DFT results

Task: estimate the optB88-vdW result for orthorhombic C2HI5 in Pnma (under 1.5 GPa).
Answer: V/N 29 Å^3/atom

Task: estimate the HSE06 result for Hf2Se3 in C2/m.
Answer: V/N 22 Å^3/atom

Q: What does PBEsol give for Pd3Te8 in R-3 (at 2 GPa)?
A: The V/N is 24 Å^3/atom.

Q: What does HSE06 give for hexagonal Lu in P6_3/mmc (under uniaxial strain of -0.75% in the [11-20] direction)?
A: The V/N is 30 Å^3/atom.
In experiments on unstrained Lu (P63/mmc), the volume is 29.50 Å³/atom (diffraction).

Task: estimate the r²SCAN result for Ni3Sb2 in Ibam.
Answer: V/N 16 Å^3/atom

Task: estimate the r2SCAN+D3(BJ) result for monoclinic C3H3IN2O3 in P2_1/m.
Answer: V/N 13 Å^3/atom

Q: What does PBEsol give for trigonal Ge4SiC in P3m1 (under 10 GPa)?
A: The V/N is 17 Å^3/atom.

Q: What does PET-OMat-S (machine-learned potential) give for tetragonal intermetallic Au9InSn2 in P4/mmm?
A: The V/N is 20 Å^3/atom.

Task: estimate the PBEsol result for tetragonal Ga7N2P5 in I-4m2 (under uniaxial strain of +1.5% in the [001] direction).
Answer: V/N 17 Å^3/atom

Task: estimate the r2SCAN+rVV10 result for rhombohedral vanadium platinum sulfide VPt2S6 in R-3 (spins antiparallel between neighbouring (10-11) planes).
Answer: V/N 19 Å^3/atom

Task: estimate the SCAN result for SrBi2HfO6 in R3.
Answer: V/N 15 Å^3/atom

Task: estimate the PET-MAD-S 1.6 (machine-learned potential) result for monoclinic intermetallic ZrNbIr10 in C2/m.
Answer: V/N 15 Å^3/atom

Q: What does vdW-DF3-opt2 give for C28H16N2 in C2/c (at 1.5 GPa)?
A: The V/N is 9 Å^3/atom.
In the lab, C28H16N2 (C2/c) at ambient pressure shows a volume of 10.38 Å³/atom (190 K, diffraction).

Task: estimate the HSE06 result for tetragonal magnesium cobalt germanide MgCoGe in P4/nmm.
Answer: V/N 15 Å^3/atom

Task: estimate the PBEsol result for MnP-type MoAs in Pnma (-2% biaxial strain in the (001) plane).
Answer: V/N 16 Å^3/atom

Q: What does BLYP give for tetragonal intermetallic Pt5Pd in P4/mmm?
A: The V/N is 17 Å^3/atom.